First-principles data

Task: estimate the r²SCAN result for KCdCrBr6 (#149) (-1% biaxial strain in the (0001) plane).
Answer: magnetization M 0.3 μB/atom

Q: What does optB86b-vdW give for Ni5S (#2) (on the lattice of Pd5S) (remark: doubtful: the cells may differ in a second way, such as a distortion that only some of them made, so their differences needn't come from the stated change)?
A: The magnetization M is 0.2 μB/atom.

Q: What does PBEsol give for Na2Fe2OSe2 (#139) (spins up-down-up-down)?
A: The magnetization M is 0.0 μB/atom.

Q: What does LDA give for Cr2OSBr2 (Pmmn)?
A: The magnetization M is 1.0 μB/atom.

Q: What does PBEsol+SOC give for PbFCl-type ErOCl?
A: The magnetization M is 1.0 μB/atom.

Task: estimate the PBEsol+SOC result for PbVO3 (#11) (spins alternating (010) planes).
Answer: magnetization M 0.0 μB/atom

Q: What does HSE06 give for HoCo3B2 (#191)?
A: The magnetization M is 0.9 μB/atom.
Experimentally, it has a saturation moment per atom of 1.627 μB (magnetization at 4.2 K up to 7 T).

Q: What does PBEsol give for Co2Pt4AuCu (#99) (+1.5% biaxial strain in the (110) plane)?
A: The magnetization M is 0.6 μB/atom.

Task: estimate the PBEsol result for AgFeO2 (#194) (spins up-down-up-down).
Answer: magnetization M 0.0 μB/atom

Q: What does PBEsol give for La4Ni3PtO10 (P-1) (-1% biaxial strain in the (001) plane)?
A: The magnetization M is 0.2 μB/atom.

Q: What does WC give for Sc4NiIn3 (P4/mmm) (spins ferromagnetic)?
A: The magnetization M is 0.0 μB/atom.

Q: What does HSE06 give for GdH3 (#194) (-2% biaxial strain in the (0001) plane)?
A: The magnetization M is 1.8 μB/atom.

Q: What does HSE06 give for Ti3CoS6 (#146) (R3 order with 50% unlike pairs)?
A: The magnetization M is 0.2 μB/atom.
Measurements on Ti3CoS6 (phase not stated) find a saturation moment per atom of 0.05 μB (saturation moment, per intercalated metal atom).

Task: estimate the PBE+U result for SrSb2Co2O7 (C2).
Answer: magnetization M 0.0 μB/atom

Q: What does PBEsol give for CdMnOS (#129) (on the lattice of CdCoOS)?
A: The magnetization M is 1.0 μB/atom.

Q: What does WC give for MnFeCo3Ni3 (#99)?
A: The magnetization M is 1.3 μB/atom.